DFT results

Calculations on In$_4$Te$_3$ (tetraindium tritelluride) in Pnnm with r²SCAN+rVV10 yield a mean atomic volume of 32.1 A^3/atom. In experiments on it, the volume is 31.62 Å³/atom (diffraction).
With r²SCAN, we obtain for LiAlSi in F-43m a mean atomic volume of 17.3 A^3/atom. When it is measured, the volume is 17.38 Å³/atom (diffraction).
Calculations on Mn$_2$Fe$_3$Al$_4$ in P$\bar{3}$m1 with r²SCAN yield a mean atomic volume of 13.1 A^3/atom.
Calculations on MnCu$_4$Sn in F$\bar{4}$3m with r²SCAN yield a mean atomic volume of 13.8 A^3/atom.
Calculations on Y$_3$Cu$_3$Sb$_4$ in I$\bar{4}$3d with r²SCAN yield a mean atomic volume of 21.9 A^3/atom.
Calculations on SrGe(PO$_4$)$_2$ in C2/m with HSE06 yield a mean atomic volume of 12.3 A^3/atom. Experiment gives SrGe(PO4)2 (C2/c) a volume of 12.17 Å³/atom (293 K, diffraction).
Calculations on Fe$_{14}$CoGa in Cmmm with r²SCAN yield a mean atomic volume of 11.8 A^3/atom.
With r²SCAN+rVV10, we obtain for orthorhombic antiperovskite Sr$_3$SiO a mean atomic volume of 25.3 A^3/atom. Experimentally, Sr3SiO (Pnma) has a volume of 25.54 Å³/atom (diffraction).
Calculations on Ag$_2$TiO$_3$ (silver titanate) in C2/c with r²SCAN yield a mean atomic volume of 13.3 A^3/atom. When Ag2TiO3 (C2/c) is measured, the volume is 13.18 Å³/atom (diffraction).
With r²SCAN, we obtain for Zn3Ta2O8 in C2/c a mean atomic volume of 11.2 A^3/atom. In experiments on it, the volume is 12.26 Å³/atom (diffraction).
Calculations on Ga4SnSb2Te in I-42m with r²SCAN yield a mean atomic volume of 29.4 A^3/atom.
Calculations on HfS$_3$ (hafnium trisulfide) in P2$_1$/m with r²SCAN+D4 yield a mean atomic volume of 20.7 A^3/atom.